First-principles data

formula, symmetry, case, method, remark, result, experiment
TlRh2O4(010) surface, Pmmn, -, RPBE, relaxed again to a volume 8% larger than its try's, RPBE adsorption energy of OH 1.58 eV, -
Cr3Te4, P-3m1, -, r²SCAN+rVV10, -, area-normalized exfoliation energy 24.2 meV Å⁻²; exfoliation energy without dispersion correction 6.7 meV Å⁻², -
Li2PbCdTe4, Pmn2_1, -, r²SCAN+rVV10, -, net spin moment 0.00 μB per atom, -
La2MoO6, I4_1/acd, -, r²SCAN+U, -, shear modulus G 48 GPa; Young modulus 125 GPa, -
ScMoGe, Pnma, -, "phonons alone in PBEsol, at 300 K", -, electron mean free path at 300 K 6.5 nm, -
Bi2GeTeO8, P-1, -, r2SCAN meta-GGA, without LO-TO splitting, highest Γ-point phonon frequency 765 cm-1, -
PdRhTe2(10-10) surface, P-3m1, -, RPBE, -, RPBE adsorption energy of OH 1.01 eV, -
BeGeAsP, Cc, -, r2SCAN meta-GGA, -, formation energy from the elements -0.29 eV/atom, -
MnFe3BAs2, P4_2/m, -, r2SCAN meta-GGA, -, compression modulus 115 GPa, -
MoB2S4, R3, -, r²SCAN+rVV10, -, crystal density 3.61 g cm⁻³; decomposition energy ΔEd (compound minus competing phases) 30 meV/atom; cohesive energy Ec 5.09 eV/atom, -
RbBaTaO4(001) surface, P4/nmm, -, r²SCAN+rVV10, -, ionization potential 3.82 eV, -
Sc2O3, C2/m, -, r²SCAN+rVV10, -, atomic volume 11.9 A^3/atom, "Sc2O3 (Ia-3): volume = 11.89 Å³/atom (296 K, diffraction)"
gamma-Ge3N4, Fd-3m, -, HSE06 hybrid DFT, -, calculated band gap 3.42 eV, -
CsYCu2OI4, P2/m, -, r2SCAN meta-GGA, -, net spin moment 0.00 μB per atom, -
Ti2CoNiSb2(001) surface, P-4m2, non-spin-polarized, r2SCAN meta-GGA, -, surface energy per unit area 1.61 J/m2, -
IrPt, R-3m, -, r2SCAN meta-GGA, -, crystal density 21.82 g cm⁻³; decomposition energy ΔEd (compound minus competing phases) 12 meV/atom; cohesive energy Ec 6.36 eV/atom; density of states at the Fermi energy 1.19 per eV per atom, -
Ba2Pa2O7, Fd-3m, -, r2SCAN meta-GGA, -, crystal density 7.22 g cm⁻³; decomposition energy ΔEd (compound minus competing phases) 48 meV/atom; cohesive energy Ec 6.98 eV/atom, -
ThAl4C4, P-3m1, -, r2SCAN meta-GGA, -, shear modulus G 113 GPa; Young modulus 272 GPa, -
Ac5Mg2AlSi2N10, P2_1/m, -, r²SCAN+rVV10, -, net spin moment 0.00 μB per atom, -
Nb3Co2NiSi3, Pnma, -, r2SCAN meta-GGA, -, shear modulus G 129 GPa; Young modulus 325 GPa, -
Y3Ru2In(010) surface, Cmcm, -, r²SCAN+rVV10, -, surface energy per unit area 1.35 J/m2, -
Sc3WRe5(11-22) surface, P6_3/mcm, -, r2SCAN meta-GGA, -, surface energy per unit area 2.82 J/m2, -
Y2Pd6B, Fm-3m, "(111) surface, slab: large", RPBE, -, E_ads(C) from RPBE 3.75 eV; RPBE adsorption energy of CH3 1.08 eV; RPBE adsorption energy difference ΔE_C − ΔE_CH3 2.67 eV, -
Rh2O3(II)-type Al2O3, -, -, DD-r²SCANH, -, calculated band gap 9.45 eV, Al2O3 (phase not stated): band gap = 8.8 eV (direct)
Co2Ga4O9, C2/m, -, r2SCAN meta-GGA, -, net spin moment 0.00 μB per atom, -
AlCr2O5, Cmcm, -, r2SCAN meta-GGA, -, crystal density 4.26 g cm⁻³; decomposition energy ΔEd (compound minus competing phases) 71 meV/atom; cohesive energy Ec 5.64 eV/atom; density of states at the Fermi energy 0.43 per eV per atom, -
Li2Pt2In, R-3m, -, RPBE, +0.00 eV on another face, E_ads(O) from RPBE 0.51 eV, -
GaAlN2, Pmc21, interstitial H, r2SCAN meta-GGA, -, binding energy Eb of one inserted H atom -2.95 eV; effective volume of one added hydrogen atom 2.4 Å^3; H-induced change in net cell magnetic moment (one atom added) 1 Bohr magnetons, -
RuIr3Sn8(111) surface, Pm-3m, -, the study of adsorption in HSE06 (starting from r²SCAN's structures), -, HSE06 ΔE_ads(C) 3.81 eV; energy of adsorption of CH3 from the Heyd–Scuseria–Ernzerhof (HSE06) functional 0.94 eV; HSE06 adsorption energy of C relative to that of CH3 2.87 eV, -
Cu3Au-type MnPt3, -, -, r2SCAN meta-GGA, -, compression modulus 229 GPa, -
Mn2FeNbO6, R3, -, r²SCAN+U+rVV10, -, calculated Eg (direct) 1.88 eV; calculated electronic band gap Eg with SOC included 1.83 eV, -
Li3CuO2, Ibam, -, HSE06 hybrid DFT, -, calculated band gap 3.14 eV, -